Calculated properties

Within hybrid DFT (HSE06), a sheet of Sb2S3 (strained +0.5% along both in-plane axes) is found to have a calculated minimum direct band gap of 1.361 eV.

GaB3N2As2 [#25] was studied in HSE06@PBE, where its calculated minimum direct band gap equals 1.950 eV.

InAl2GaS6 [R3] (+3.6% biaxial strain in the (11-20) plane, other dimensions held) was studied in revPBE, where its hole conductivity effective mass (directional harmonic mean) equals 0.647 m_0.

Within DFT-PBE, Mg3SSe2 [#119] is found to have a G_VRH of 17.33 GPa, a Hill-averaged Young's modulus of 46.48 GPa, a C11 of 77.77 GPa, a C12 of 26.53 GPa and a C13 of 42.08 GPa.

Pb2TiSnO6 [#99] was studied in DFT-PBEsol (remark: without LO-TO splitting), where its ω_max(Γ) equals 730 cm⁻¹.

SnGeSi2O8 [Cmm2] was studied in DFT-PBEsol, where its hole conductivity effective mass (directional harmonic mean) equals 1.385 m_0.

Within DFT-PBE, In5P3As2 [R3m] (remark: doubtful: the gap is so narrow that the bands may be crossed or inverted) is found to have a calculated minimum direct band gap of 0.089 eV. Measurements on In5P3As2 (alloy, F-43m) find a band gap of 0.93 eV (film, 4 K, photoluminescence).

Ca3AsSb [#221] (+2.4% strain applied along the [110] axis) was studied in PBE+D3(BJ), where its energy relative to the unstrained structure equals 2.829 meV per atom and its applied uniaxial stress (σ > 0 for tension) equals 1.207 GPa.

CrFePtNi [#99] (keeping the MoFePtNi lattice) was studied in DFT-PBE, where its density of states within about 0.2 eV of the Fermi energy equals 1.042 states/eV per atom, its mean Fermi speed equals 2.628 10⁵ m/s, its degree of spin polarisation around E_F equals -8.37 % and its maximum site-projected spin moment equals 2.988 μ_B.

MgGeN2 [#156] ((0001) biaxial strain, ε = +1.6%) was studied in DFT-PBEsol, where its V/N equals 12.3 Å^3/atom.

Ru3Co6Cu5 [#156] (+0.5% strain applied along the [0001] axis) was studied in DFT-PBEsol, where its strain averaged over the two transverse directions equals -0.115 %.

CdI2-type HfSe2 was studied in PBEsol0, where its calculated electronic band gap equals 1.60 eV. When it is measured, the band gap is 1.13 eV (n-type).

MgSnN2 [P3m1] was studied in DFT (r2SCAN), where its softest optical mode frequency at q = 0 (negative if unstable) equals 135.0 cm⁻¹.

Within hybrid DFT (HSE06), Sr2TiSnO6 [#87] (remark: doubtful: the step to a band edge, which was taken from another method's bands, may not hold here) is found to have a calculated minimum direct band gap of 4.712 eV.

Ga4SeS3 [#156] was studied in DFT (LDA), where its calculated electronic band gap equals 1.24 eV.

Within DFT (r2SCAN), a sheet of ZrPtS2Se2 (strained +1.5% along both in-plane axes) is found to have a softest optical mode frequency at q = 0 (negative if unstable) of 61.84 cm⁻¹.

Ta3Nb4N7 [#139] (I4/mmm ordering, 38% unlike pairs) was studied in DFT-PBE, where its formation enthalpy equals -0.96 eV atom⁻¹.

Within DFT-PBE, CoNiCu2 [#65] is found to have a V/N of 11.4 Å^3/atom.

GaAlAsSb [#156] (+3.6% [1-100]/[0001] shear strain) was studied in LAK, where its energy relative to the unstrained structure equals 3.575 meV per atom and its stress in shear equals 1.124 GPa.

Ti2MoPtSi4 [#6] was studied in DFT-PBEsol, where its formation enthalpy equals -0.51 eV atom⁻¹.

Within HSE06@PBE, Pb3HfZr2S9 [#156] is found to have a calculated electronic band gap of 1.75 eV.

Within SevenNet-0 (machine-learned potential), Cu2PtNi [#156] is found to have a G_VRH of 53.70 GPa, a Hill-averaged Young's modulus of 146.0 GPa, a C11 of 260.8 GPa, a C12 of 157.4 GPa, a C13 of 116.2 GPa and a C33 of 257.3 GPa.

Pt7Au [#225] was studied in DFT-PBEsol, where its Poisson's ratio (Hill) equals 0.389, its isotropic aggregate V_P equals 4.110 km/s, its isotropic aggregate V_S equals 1.749 km/s and its elastic-constant Debye temperature T_D equals 237.3 K.

RuIr3O8 [R-3] was studied in DFT-PBE, where its calculated electronic band gap equals 0.00 eV.